First-principles data

r2SCAN+rVV10 run on K3TlNbO3F3 (I4mm) finished: calculated Eg^dir = 3.06 eV
HSE06 run on LuCoScSbI₂ (R3m, No. 160) finished: calculated Eg^dir = 1.47 eV, calculated band gap with SOC = 0.99 eV
HSE06 run on Cs6ZnSb2Te (R-3m) finished: calculated Eg^dir = 1.88 eV, calculated band gap with SOC = 1.58 eV
HSE06 run on W₂SeS₃ (P6̄m2, No. 187) finished: calculated Eg^dir = 1.43 eV, calculated band gap with SOC = 1.14 eV
HSE06 run on CaCdFeAlO₅ (P2₁2₁2₁, No. 19) finished: calculated Eg^dir = 3.41 eV
HSE06 run on Rh2O3(III)-type indium sesquioxide finished: calculated Eg^dir = 2.67 eV [measured: In2O3 (cubic, Ia-3): band gap 2.8 eV]
HSE06 run on WBSe₃ (P3̄m1, No. 164) finished: calculated Eg^dir = 2.05 eV, calculated band gap with SOC = 1.45 eV
r2SCAN+D4 run on Al4HfS8 (P2/m) finished: calculated Eg^dir = 0.77 eV
HSE06 run on Bi₂Se₂S (R3̄m, No. 166) finished: calculated Eg^dir = 0.70 eV
HSE06 run on indium(III) nitride (Pnnm, No. 58) finished: calculated Eg^dir = 0.68 eV [measured: InN (P63mc): band gap 0.7 eV (photoluminescence)]
HSE06 run on TlBi15O8F32 (P1) finished: calculated Eg^dir = 4.38 eV
r2SCAN run on LiLaYTaO₆ (Pc, No. 7) finished: calculated Eg^dir = 4.70 eV
HSE06 run on SiSF₂ (Amm2, No. 38) finished: calculated Eg^dir = 6.24 eV
HSE06 run on sulvanite-type copper tantalum selenide finished: calculated Eg^dir = 3.03 eV
HSE06 run on In₂Ru₂O₇ (Fd3̄m, No. 227) finished: calculated Eg^dir = 1.91 eV
HSE06 run on Li₈Zr₇N₁₂ (C2/m, No. 12) finished: calculated Eg^dir = 2.43 eV, calculated band gap with SOC = 2.03 eV